Simulation summary

| Crystal | Symmetry | System | Method | Remark | Result | experiment |
|---|---|---|---|---|---|---|
| hexagonal perovskite barium nickelate | - | +1% biaxial strain parallel to (0001) | rev-vdW-DF2 | - | volume per atom 14 Å^3/atom | unstrained BaNiO3 (P63/mmc): volume 13.20 Å³/atom (diffraction) |
| orthorhombic AlCoRhNi | Pmmm, no. 47 | - | r2SCAN | doubtful: the cell and its end members may not have kept one structure | AlCo2Ni–AlRh2Ni mixing energy (P4/mmm endmembers as reference) 0.400 meV atom⁻¹ | - |
| tetragonal Hf3Ru2Cu | P4/mmm, no. 123 | - | HSE06 | - | volume per atom 17 Å^3/atom | - |
| tetragonal Fe3Ni2 | I4/mmm, no. 139 | - | PBEsol | - | volume per atom 11 Å^3/atom | - |
| orthorhombic TiNbTaC3 | Imm2, no. 44 | - | r2SCAN | - | density of states within about 0.2 eV of the Fermi energy 0.303 states/eV per atom; direction-averaged Drude plasma frequency 6.421 eV; directionally averaged resistivity–mean free path product 9.111 10⁻¹⁶ Ω m² | - |
| tetragonal potassium selenate | I4/mmm, no. 139 | using the K2TeO4 cell parameters | PBEsol | - | density of states within about 0.2 eV of the Fermi energy 0.403 states/eV per atom | - |
| hexagonal WMoS4 | P-6m2, no. 187 | - | HSE06+D3(BJ) | - | calculated E_g (direct) 1.922 eV | Mo0.5W0.5S2 (alloy, P63/mmc): smallest direct gap 1.86 eV (300 K, A exciton transition energy, exciton binding not added) |
| tetragonal ZrVAg | P4/nmm, no. 129 | - | HISS+SOC | - | calculated electronic band gap 0.0 eV | - |
| trigonal ZrMoN2 | P312, no. 149 | using the TiMoN2 cell parameters | HSE06 | - | calculated electronic band gap 0.0 eV | - |
| orthorhombic Nb3Ru | Immm, no. 71 | - | MS-PBEl | - | density of states within about 0.2 eV of the Fermi energy 0.594 states/eV per atom; mean Fermi speed 5.524 10⁵ m/s | - |
| PbGeO4 | P21/c | - | HSE06 | - | volume per atom 10 Å^3/atom | - |
| LaWN3 | P21/m | - | PBEsol | - | E_form -1.1 eV/atom | - |
| rhombohedral NiSc2SiO6 | R-3, no. 148 | - | DD-r²SCANH | - | magnetic moment per atom 0.2 μB/atom | - |
| Nb2In | I4/mmm | - | HSE06 | - | Θ_D (elastic) 378.1 K | - |
| trigonal palladium dioxide | P-3m1, no. 164 | - | LDA+U | doubtful: it relaxed to a cell whose proportions differ from the given one's by over 8% | volume per atom 10 Å^3/atom | - |
| ZnSiN2 | P3m1 | at 9 GPa | PBEsol | - | volume per atom 10 Å^3/atom | - |